First-principles data

Crystal & Space group & System & lab value & Theory & Remark & Result \\
\hline
SnSO4 & Pnma & sheet, 1 layer & - & HSE06@PBE & - & theoretical direct band gap 5.611 eV \\
phenacite-type Ge$_{3}$N$_{4}$ & - & (0001) surface plane, 6.2 Å film & - & PBE0@PBE & - & ionization potential (IP) 7.41 eV \\
GeSiN$_{2}$O & P2$_{1}$ & (100) surface plane, 19.2 Å film & - & r²SCAN+rVV10 & - & electron affinity χ 3.48 eV \\
cubic AlP & - & - & - & SevenNet-0 (machine-learned potential) & - & mean atomic volume 20.8 Å³ per atom \\
SnGe & Fmmm & - & - & DFT-PBE & - & formation energy from the elements 0.15 eV atom⁻¹ \\
SrLaSn$_{8}$ & Amm2 & - & - & DFT-PBEsol & - & average DOS within approximately ±0.4 eV of the Fermi level 0.500 states/eV per atom; E$_{mix}$ (ref. SrSn$_{4}$ and LaSn$_{4}$, both Cmcm) 0.240 meV atom⁻¹ \\
CdZnSn$_{2}$O$_{6}$ & R3 & - & - & DFT (LDA) & - & lattice parameter a 5.371 Å; c 14.21 Å \\
Zn$_{3}$Al$_{2}$S$_{6}$ & R3 & - & - & HSEsol & - & theoretical largest eigenvalue gap in the neighborhood of the Fermi level 3.767 eV; theoretical HOMO-LUMO energy gap ΔE$_{HL}$ 3.767 eV \\
CoPtSi$_{2}$ & Pmn2$_{1}$ & (100) surface plane, 5.1 Å film & - & DFT-r2SCAN & doubtful: it includes the strain energy of another functional's geometry & surface formation energy 2.03 J m⁻² \\
In4GaP2Sb3 & Cm & neutral H interstitial, 30-atom cell & - & DFT-PBEsol & - & theoretical HOMO-LUMO energy gap ΔE$_{HL}$ 0.000 eV \\
Mg$_{3}$SiO$_{5}$ & P4/nmm & - & - & DFT-PBE & - & hole eff. mass (directional harmonic avg.) 1.579 m_e \\
4H-Ag & P63/mmc & - & a = 2.886, c = 10 Å (diffraction) & DFT-PBEsol & - & lattice parameter a 2.872 Å; c 9.335 Å \\
AuYS2 & P3m1 & - & - & PET-OMat-S (machine-learned potential) & - & single-crystal elastic constant C44 12.08 GPa; Poisson's ratio ν$_{H}$ in the Hill approximation 0.395; polycrystalline longitudinal elastic wave velocity v$_{l}$ 3.311 km/s; v$_{t}$ (polycrystal) 1.382 km/s; Debye temperature Θ$_{D}$ from the average sound velocity 159.9 K \\
EuSrAsI & R3m & (11-20) surface plane, 8.9 Å film & - & DFT-HSE06 & - & magnetization M 1.75 μB per atom \\
VMoN2 & P-3m1 & (10-10) surface, 4.8 Å film & - & PET-OMAD-S (machine-learned potential) & - & surface formation energy 1.99 J m⁻² \\
Al$_{2}$PSb & P-4m2 & $\mathrm{Te_{Sb}}$, 1 in 8 & - & DFT-PBE & doubtful & energy of substitution 0.21 eV \\
InGa$_{2}$AsSb$_{2}$ & P3m1 & neutral $\mathrm{As_{In}}$, 24-atom cell & - & DFT-PBEsol & - & mean outward displacement of first-shell atoms from the defect site -0.004 Å; max. displacement of host atoms 0.048 Å \\
fluorite-type BaF$_{2}$ & - & neutral $\mathrm{Li_{i}}$, 24-atom cell & - & DFT-PBE & - & max. displacement of host atoms 0.716 Å \\
CdHfO$_{3}$ & C2/m & - & - & SevenNet-0 (machine-learned potential) & - & mean atomic volume 14.1 Å³ per atom \\
PdTaNbS$_{6}$ & Cm & ultrathin sheet, 1 layer & - & PBE+D3(BJ) & - & formation energy from the elements -0.85 eV atom⁻¹ \\
SnCdSeTe & R3m & (11-20) surface plane, 4.3 Å film & - & r²SCAN+SOC & - & ionization potential (IP) 5.31 eV \\
wurtzite GaSb & P6$_{3}$mc & (11-20) surface plane, 4.4 Å film & GaSb (cubic, F-43m): electron affinity = 4.06 eV (300 K) & DFT-PBE & - & electron affinity χ 3.76 eV \\
CdSnPAs & R3m & (11-20) surface, 6.4 Å film & - & DFT-PBEsol & doubtful & average DOS within approximately ±0.2 eV of the Fermi level 0.226 states/eV per atom \\
TaNb$_{3}$N$_{4}$ & Imm2 & neutral $\mathrm{V_{Nb}}$ (site 2 of 2), 32-atom cell & - & DFT-r2SCAN & - & average DOS within approximately ±0.4 eV of the Fermi level 0.230 states/eV per atom \\
Nb$_{4}$C$_{2}$PS & P-6m2 & $\mathrm{N_{C}}$, under +2.4% of biaxial strain in the (0001) plane, 1 in 8 & - & DFT-PBE & - & lattice parameter a 3.382 Å; c 11.37 Å; mean dopant-site bond length (CN = 6) 2.246 Å; per-atom volume change ΔV/V$_{0}$ -0.139 % \\
Li$_{4}$AlTaO$_{6}$ & Amm2 & - & - & DFT-PBEsol & - & lattice parameter a 3.965 Å; cell parameter along the b axis 10.33 Å; c 6.177 Å; volumetric mass density 4.356 g/cm^3; avg. NN distance r$_{NN}$ 1.871 Å; min. internuclear distance 1.740 Å \\
In$_{2}$AlAs$_{3}$ & I-4m2 & neutral $\mathrm{Al_{In}}$, 30-atom cell, from the pure elements & - & DFT (LDA) & doubtful: it includes the strain energy of another functional's geometry & E$_{f}$ -0.29 eV \\
TaRuN & P4/nmm & neutral $\mathrm{V_{Ta}}$, 24-atom cell & - & DFT-PBE & - & mean outward displacement of first-shell atoms from the defect site 0.073 Å; max. displacement of host atoms 0.244 Å \\
CoFe & Cmmm & (010) surface plane, 12.0 Å film & - & PET-OMat-S (machine-learned potential) & - & surface formation energy 2.30 J m⁻² \\
Sc5Al3N8 & Cmm2 & - & - & DFT-r2SCAN & doubtful: it includes the strain energy of another functional's geometry & formation energy from the elements -1.83 eV atom⁻¹ \\
A15 Cr$_{3}$Si & - & - & formation enthalpy = -30 kcal/mol, or -0.325 eV/atom (298 K) & MACE-MPA-0 (machine-learned potential) & - & formation energy from the elements -0.33 eV atom⁻¹ \\
AgIn & P3m1 & (11-20) surface plane, 4.9 Å film & - & optB88-vdW & doubtful: it includes the strain energy of another functional's geometry & surface formation energy 0.63 J m⁻² \\